DFT results

Q: What does PET-MAD-S 1.6 (machine-learned potential) give for K₄GaBr₅ in I4, No. 79 (+3% biaxial strain in the (001) plane)?
A: The volume is 38 Å³ per atom.

Experiment gives Ba2CdB2O6 (C2/m) a = 9.63 Å (on the paper's own axes).
Q: What does DFT (r2SCAN) give for Ba₂CdB₂O₆ in C2/m, No. 12 (+1% uniaxial strain along [010])?
A: The lattice constant a is 9.663 Å, the lattice constant b is 5.428 Å, the lattice constant c is 6.536 Å, the density is 5.569 g/cm³, the mean distance to the nearest neighbour is 1.714 Å and the shortest distance from Ba to its first shell of neighbours is 2.752 Å.